Computed values

With MACE-MPA-0 (machine-learned potential), we obtain for Cd5S4Te(11-20) (space group R3m, #160) (d_slab = 6.3 Å) a specific surface energy of 0.3 J m-2.
With RPBE, we obtain for an In substitutional on Zn (site 2 of 2) in CaP4SrZn4 (space group P-1, #2) (on 1 of 12 sublattice sites) a calculated widest DOS gap near the Fermi level E_F of 0.826 eV and a calculated E_LUMO − E_HOMO of 0.000 eV.
With DFT (PBEsol), we obtain for C3Ta2V(010) (space group Immm, #71) (d_slab = 8.7 Å) a mean nearest-neighbour distance of 2.078 Å, a slab thickness between the outermost nuclei of 6.667 Å and a closest atom–atom distance of 1.964 Å.
With DFT (LDA), we obtain for a Zn substitutional on Bi in BiF4Na (space group R-3m, #166) (on 1 of 4 sublattice sites) a substitution energy of 2.2 eV.
With PBE+D3, we obtain for AuBr (space group P42/ncm) a calculated minimum vertical band gap of 1.522 eV.
With DFT (PBEsol), we obtain for PRuZr(001) (space group Pnma, #62) (d_slab = 3.6 Å) an electronic density of states near the Fermi level (within about 0.2 eV) of 0.668 states/eV per atom.
With DFT (PBEsol), we obtain for a (100)-oriented film of GeNi2Si (~9 Å thick, outermost Ge replaced by Sn) an electronic density of states near the Fermi level (within about 0.2 eV) of 0.345 states/eV per atom.
Calculations on O3SnZn(001) (space group C2/m, #12) (d_slab = 6.0 Å) with HSE06@PBE yield a calculated minimum vertical band gap of 3.394 eV. Experimentally, bulk O3SnZn (R-3) has an optical gap of 3.7 eV (at an unstated temperature, by optical absorption).
With DFT (r2SCAN), we obtain for Al2As3Ga2Sb (space group Pmm2, #25) a calculated energy band gap of 0.8 eV.
Calculations on Ge2PtZr(100) (space group Pmn2_1, #31) (d_slab = 8.2 Å) with SCAN yield a work function of 4.2 eV.
Calculations on a neutral vacant Sb site (site 3 of 5) in Al2Ga3Sb5 (space group Cm, #8) (30 atoms per supercell, pure elements as reference) with vdW-DF-cx (remark: doubtful: it includes the strain energy of another functional's geometry) yield a formation enthalpy of 2.9 eV.
Calculations on Hf2N3Zr2(11-20) (space group R3m, #160) (d_slab = 6.4 Å) with DFT (PBE) yield a specific surface energy of 2.3 J m-2.
Calculations on a Cl substitutional on F (next to 2 Co and 1 Mn) in CoF4Mn (space group Cmm2, #35) (on 1 of 16 sublattice sites) with PBE+U yield a M_tot per cell of 0.000 Bohr magnetons and a largest atomic spin magnetic moment of 4.256 Bohr magnetons.
Calculations on a N substitutional on O in marcasite LiO2 (space group Pnnm, #58) (on 1 of 16 sublattice sites) with DFT (PBE) yield a substitution energy of 0.8 eV.
Calculations on InGaN2 (space group Cm) with HSE06@PBE yield a calculated minimum vertical band gap of 1.663 eV. Experiment gives In0.5Ga0.5N (alloy, wurtzite, P63mc) a band gap of 1.75 eV (film, 295 K, optical absorption).
With rev-vdW-DF2, we obtain for Si4TiV(001) (space group P2/c, #13) (d_slab = 11.5 Å) (remark: doubtful: it includes the strain energy of another functional's geometry) a specific surface energy of 2.2 J m-2.
Calculations on AlZn2Zr (space group P4/mmm, #123) with DFT (PBE) yield an electronic density of states near the Fermi level (within about 0.4 eV) of 0.343 states/eV per atom.
With DFT (PBE), we obtain for a Ga substitutional on Al in alpha-AlNaO2 (space group R-3m, #166) (on 1 of 16 sublattice sites) (remark: doubtful: it includes the strain energy of another functional's geometry) a substitution energy of 3.0 eV.
With PET-MAD-S 1.6 (machine-learned potential), we obtain for AlCdS7Y3 (space group P6_3, #173) a cell volume per atom of 21 Å3/atom.
With PBE0@PBE, we obtain for HLi(001) (space group Fm-3m, #225) (d_slab = 22.1 Å) a conduction band minimum below the vacuum level of 1.2 eV.
With DFT (PBEsol), we obtain for a P substitutional on Si in CGe2Si (space group P3m1, #156) (on 1 of 9 sublattice sites) an electronic density of states near the Fermi level (within about 0.4 eV) of 0.200 states/eV per atom.
Calculations on a neutral Hf vacancy (13-fold site) in Hf2V2GeSi (space group P4mm) (24-atom cell, from the pure elements) with DFT (PBEsol) yield a formation enthalpy of 4.8 eV.
With PET-MAD-S 1.6 (machine-learned potential), we obtain for Be2GeLiPb (space group P4/nmm, #129) a Hill-averaged shear modulus G_H of 15.32 GPa, a modulus of elasticity (Hill average) of 42.19 GPa, an elastic tensor component C11 of 69.23 GPa, an elastic tensor component C12 of 62.63 GPa, an elastic tensor component C13 of 31.67 GPa and an elastic tensor component C33 of 126.2 GPa.
With PET-OMAD-S+D3(BJ) (machine-learned potential), we obtain for a nanosheet of paraguanajuatite (Bi2Se3) (1-layer) a cleavage energy of 0.6 J m-2.
With PET-OMat-S+D3(BJ) (machine-learned potential), we obtain for a Sn substitutional on In in Al2GaInP4 (space group Pm, #6) (on 1 of 4 sublattice sites) a substitution energy of 0.4 eV.
With DFT (PBE), we obtain for MoN2Ti(11-20) (space group P-6m2, #187) (d_slab = 5.7 Å) a work function of 4.0 eV.
Calculations on the (110) surface of AlB2P3 (space group Cmc21) (10.3 Å film) with r2SCAN+D4 (remark: doubtful: it includes the strain energy of another functional's geometry) yield a specific surface energy of 1.4 J m-2.
With WC, we obtain for CsCl-type HgLi(110) (d_slab = 6.9 Å) an electronic density of states near the Fermi level (within about 0.2 eV) of 0.349 states/eV per atom.
Calculations on Cu2O (space group Pn-3m, #224) with PBE+U yield an incompressibility of 100 GPa. Experiment gives Cu2O (Pn-3m) a bulk modulus of 112 GPa (cuprite, simple cubic, quoted earlier experiment).
Calculations on the (001) surface of PdAu2 (space group I4/mmm) (18.1 Å film) with DFT (r2SCAN) yield a work function of 5.2 eV.
Calculations on C3NTi4 (space group Pm-3m, #221) with AM05 yield an incompressibility of 276 GPa.
Calculations on the (110) surface of NbN (space group I41md) (7.2 Å film) with PET-OMat-S (machine-learned potential) yield a specific surface energy of 2.6 J m-2.